DFT results

MoSSe [P-3m1], two-dimensional crystal, thickness of 5 layers by r2SCAN+D3(BJ) → mean distance to the nearest neighbour 2.446 Å, height between the outermost atoms 28.61 Å, mean spacing of the layers 6.350 Å
BST50 [P4mm], P(O) center (site 2 of 4), 1-in-24 replacement by PBE → computed widest gap near the Fermi level 0.949 eV, computed gap between filled and empty levels 0.000 eV; vs measured: Ba0.5Sr0.5TiO3 (alloy, Pm-3m): optical gap 3.2 eV (film, spin-coated at 8000 rpm on Si, annealed at 850 C, Tauc plot from reflectance)
YLuZn17 [R3m] by LDA → computed band gap 0.00 eV
barium metal(111) surface [Fm-3m], 10.7 Å thick film by WC (remark: doubtful) → density of states within about 0.2 eV of the Fermi level 1.982 states/eV per atom
thortveitite-type indium disilicate(110) surface, 15.6 Å thick film by PBE → ionization energy 7.26 eV
HfZrNiP [P21/m] by PET-OMat-S (machine-learned potential) → lowest optical phonon at the zone centre (negative if imaginary) 102.8 cm⁻¹
LuGa3 intermetallic, (111) surface slab, around 10 angstroms thick, outermost gallium swapped out for aluminum by PBE+D3(BJ) (remark: doubtful) → density of states within about 0.2 eV of the Fermi level 0.427 states/eV per atom
CuSnO2 [P4mm], sheet, 1 layer by PBE+D3(BJ) → formation energy -0.70 eV per atom
carbon dioxide [P6222] by MACE-MPA-0 (machine-learned potential) → formation energy -0.72 eV per atom
alpha2-trititanium aluminide, Mg(Ti) center, doped at 1 in 18, biaxially strained by -2.25% in the (0001) plane by PBEsol → computed gap between filled and empty levels 0.000 eV
WZrS3Se, two-dimensional crystal by r2SCAN → density of states within about 0.4 eV of the Fermi level 0.428 states/eV per atom
β-silicon nitride(0001) surface [P63/m], 7.3 Å thick film by PBE → surface energy 2.65 J/m²; vs measured: Si3N4 (phase not stated): mean surface energy 1.8 J/m² (powder, clean, not oxidised)
WMo2S6 (tungsten molybdenum sulfide) [Cm] by PBE+D3(BJ) → formation energy -0.99 eV per atom
ZrTiN2 (zirconium titanium nitride) [R-3m], O(i) (q = 0) center, relative to the pure elements, supercell of 28 atoms by MACE-MPA-0 (machine-learned potential) → formation energy 0.20 eV
Ca3SnSe4 (calcium tin selenide) [Pmmm], Ca(Sn) (q = 0) center, 32 atoms per supercell by HSE06@PBE → computed widest gap near the Fermi level 1.847 eV, computed gap between filled and empty levels 1.847 eV
A15 Nb3Pb by r2SCAN → volume 19.1 Å³ per atom; vs measured: volume 18.96 Å³/atom (diffraction)
InGaSSe, Mg(In) center in a sheet, 1-in-9 replacement by HSE06@PBE (remark: doubtful) → ionization energy 6.52 eV
GaB2As3 [Imm2], C(B) center, doped with 25% carbon by r2SCAN → lattice constant a 3.653 Å, lattice constant b 10.64 Å, lattice constant c 5.031 Å, mean distance from the doped site to its 4 nearest neighbours 2.103 Å, change in volume per atom -0.454 %
HfZrO4 [Pmmn], (100) surface, 3.6 Å film by PBE → surface energy 0.91 J/m²
CdI2-type ferrous bromide, two-dimensional crystal, thickness of 4 layers by LDA → magnetic moment 1.33 μB per atom
BCT-zinc(II) oxide, Li(i) (q = 0) center, biaxially strained by +3% in the (001) plane, supercell of 32 atoms, oxygen-rich by r2SCAN → formation energy -0.52 eV
Hf3WAl2C2 (hafnium tungsten aluminum carbide) [P3m1], Si(C) center (next to 3 Hf and 3 W), doped with 25% silicon by r2SCAN → lattice constant a 3.200 Å, lattice constant c 14.60 Å, mean distance from the doped site to its 6 nearest neighbours 2.600 Å, change in volume per atom 4.439 %
GeSi2 [C2/m], V(Ge) (q = 0) center, 36-site supercell, μ_Ge at the Ge-rich limit by MACE-MPA-0 (machine-learned potential) → formation energy 2.54 eV
Pd3PtGe4 (palladium platinum germanide) [Pm] by SevenNet-l3i5 (machine-learned potential) → transverse speed of sound in a polycrystal 1.548 km/s, elastic Debye temperature 203.8 K